DFT results

We ran PBEsol on HfN(10-10) surface (space group P63/mmc) (10.8 Å thick film) and found that its electronic density of states near the Fermi level (within about 0.2 eV) is 0.373 states/eV per atom.
We ran LDA on Sc substituting for Mo (site 2 of 4) in Mo4Se3S5 (space group Cm) (12.5% Sc) (remark: doubtful) and found that its total spin moment per cell is 0.020 Bohr magnetons and its maximum atom-resolved spin moment is 0.005 Bohr magnetons.
We ran r²SCAN+rVV10 on Sb substituting for Sn in 2H-SnS2 (space group P-3m1) (1 in 9) (remark: doubtful: it includes the strain energy of another functional's geometry) and found that its substitution energy is 1.3 eV.
When substitutional zinc on the gallium site (ZnGa) (site 1 of 5) in Ga5AlP5As (space group Pm) (1 out of 10) is calculated with LDA, the substitution energy is 0.8 eV.
When NaAg3Ge2S6 (space group P1) is calculated with MACE-MPA-0 (machine-learned potential), the atomic volume is 24 Å^3/atom.
When TiSnS4(1 1 0) surface (space group Imma) (7.6 Å thick film) is calculated with PBE, the ionization potential is 6.2 eV.
When V2MoO8 (space group P2) is calculated with PBEsol (remark: doubtful: it relaxed to a cell whose proportions differ from the given one's by over 8%), the electron effective mass is 0.91 m_0.
When As substituting for Te (site 3 of 5) in Ge2InSbTe5 (space group P3m1) (1 in 20) is calculated with r²SCAN, the electronic density of states near the Fermi level (within about 0.4 eV) is 0.242 states/eV per atom.
We ran PBEsol on a neutral Se interstitial in 2H-WSe2 (space group P63/mmc) (24-atom cell, W-rich) (remark: doubtful: it includes the strain energy of another functional's geometry) and found that its formation enthalpy is 4.6 eV.
Experiment gives undoped CdO (phase not stated) a band gap of 0.84 eV (low-temperature data where available). When the neutral oxygen vacancy (VO) in zinc blende CdO (32-atom supercell) is calculated with LDA, the calculated largest spacing between adjacent energy levels near the Fermi level is 1.039 eV and the calculated energy gap between occupied and unoccupied states is 1.039 eV.
We ran HSE06@PBE on CuPt-type In0.5Al0.5P(11-20) surface (6.0 Å thick film) and found that its ionization potential is 5.9 eV.
When Ru4CoNiAl6(0 1 0) surface (space group Cmmm) (12.4 Å thick film) is calculated with r²SCAN (remark: doubtful: it includes the strain energy of another functional's geometry), the surface energy per unit area is 2.4 J m-2.
When substitutional aluminum on the tin site (AlSn) in alpha-SnSe (doped with 25% aluminum) is calculated with LDA, the calculated energy gap between occupied and unoccupied states is 0.000 eV.
We ran LDA on BeZrB(11-20) surface (space group P-6m2) (5.1 Å thick film) (remark: doubtful: it includes the strain energy of another functional's geometry) and found that its surface energy per unit area is 3.3 J m-2.
Experimentally, Ba2ZrTiO6 (alloy, Pm-3m) has a band gap of 3.3 eV (diffuse reflectance). When Ba2ZrTiO6 (space group Pmm2) is calculated with PBE+U, the calculated largest spacing between adjacent energy levels near the Fermi level is 2.659 eV and the calculated energy gap between occupied and unoccupied states is 2.659 eV.
When ordered CuSe0.5Te0.5 (space group Pmm2) is calculated with r²SCAN+D3(BJ), the electronic density of states near the Fermi level (within about 0.4 eV) is 0.458 states/eV per atom.
We ran PBE on TaMo (space group Pm-3m) and found that its electronic density of states near the Fermi level (within about 0.2 eV) is 0.585 states/eV per atom and its mean Fermi velocity ⟨vF⟩ is 8.087 10⁵ m/s.
We ran LDA on orthorhombic PtSi and found that its electronic density of states near the Fermi level (within about 0.2 eV) is 0.223 states/eV per atom.
When Al2InGaO6 (space group R3) is calculated with PBEsol, the elastic stiffness coefficient c33 is 321.1 GPa, the elastic stiffness coefficient c44 is 98.29 GPa, the highest zone-center phonon frequency of the computed cell is 689.8 cm^-1, the excess enthalpy over a mechanical mixture of R3 In3GaO6 and R3 Al3GaO6 is 29.90 meV/atom, the Hill-averaged Poisson ratio is 0.275 and the polycrystalline longitudinal sound velocity is 7.833 km/s.
We ran PBEsol on HfZr2N3(10-10) surface (space group P-3m1) (11.1 Å thick film) and found that its electronic density of states near the Fermi level (within about 0.2 eV) is 0.365 states/eV per atom.
When AuGa(0 0 1) surface (space group Pnma) (12.9 Å thick film) is calculated with PBEsol (remark: doubtful: it includes the strain energy of another functional's geometry), the surface energy per unit area is 1.0 J m-2.
When MoAs(1 1 0) surface (space group I41md) (4.7 Å thick film) is calculated with PET-OMat-S (machine-learned potential), the surface energy per unit area is 1.2 J m-2.
When ordered PdSi0.5Ge0.5(0 1 0) surface (space group Pmc21) (18.5 Å thick film) is calculated with PBE, the electronic density of states near the Fermi level (within about 0.2 eV) is 0.387 states/eV per atom.
Experiment gives bulk BAs (zincblende, F-43m) a band gap of 1.82 eV. When a sheet of BAs (space group P-6m2) (2 layers) is calculated with PBE, the calculated energy gap is 0.6 eV.